crystal & space group & case & theory & remark & result & lab value \\
\hline
Ba$_2$VGe$_2$O$_8$ & P4bm, No. 100 & - & r²SCAN & - & largest spin moment on one atom 1.020 μB & - \\
AgInV$_2$O$_6$ & P4/mmm, No. 123 & external pressure of 8 GPa & GGA-PBEsol & doubtful & largest spin moment on one atom 0.214 μB & - \\
LiScNiF6 & P321 & - & r²SCAN & - & largest spin moment on one atom 1.780 μB & - \\
MnO & I$\bar{4}$m2, No. 119 & +1.5% biaxial strain parallel to (001) & HSEsol & - & largest spin moment on one atom 3.801 μB & unstrained MnO (Fm-3m): ordered moment = 5 μB (for Mn, neutron diffraction) \\
Ti$_3$VO$_8$ & Immm, No. 71 & under uniaxial strain of +1% in the [010] direction, other dimensions fixed & GGA-PBE & - & largest spin moment on one atom 0.881 μB; energy relative to the unstrained cell 1.239 meV/atom; uniaxial stress, positive in tension 4.163 GPa & - \\
YFeF6 & P42/m & - & r²SCAN & - & largest spin moment on one atom 4.320 μB & - \\
LiLuCr$_2$O$_6$ & Pmn2$_1$, No. 31 & - & r²SCAN & - & largest spin moment on one atom 2.150 μB & - \\
EuAl2Si2 & P-3m1 & +1.5% uniaxial strain along [0001], other dimensions held & WC & - & largest spin moment on one atom 6.683 μB & - \\
Bi$_2$Ni$_4$O$_9$ & P2$_1$, No. 4 & - & r²SCAN & - & largest spin moment on one atom 1.780 μB & - \\
MgMnPt$_4$ & I4/mcm, No. 140 & - & GGA-PBE & - & largest spin moment on one atom 3.360 μB & - \\
Lu$_2$Fe$_{12}$P$_7$ & P$\bar{6}$, No. 174 & - & GGA-PBE & - & largest spin moment on one atom 1.300 μB & - \\
HgNiC$_2$O$_6$ & R$\bar{3}$, No. 148 & - & PBE+U & - & largest spin moment on one atom 1.810 μB & - \\
SrVAs$_2$ & P2$_1$/c, No. 14 & - & r²SCAN & - & largest spin moment on one atom 1.367 μB & - \\
Bi$_2$FeAlO$_6$ & R3, No. 146 & under uniaxial strain of -1.5% in the [0001] direction, other dimensions fixed & GGA-PBE & not the ground state & largest spin moment on one atom 4.133 μB & - \\
AgCrS$_2$ & R3m, No. 160 & uniaxial [0001] strain of +2% & r2SCAN+rVV10 & - & largest spin moment on one atom 3.034 μB & AgCrS2 (R3m): ordered moment = 2.66 μB (for Cr, at 1.5 K, by neutron diffraction, on a powder) \\
MnNiV$_4$O$_{12}$ & C2, No. 5 & - & r²SCAN & - & largest spin moment on one atom 4.430 μB & - \\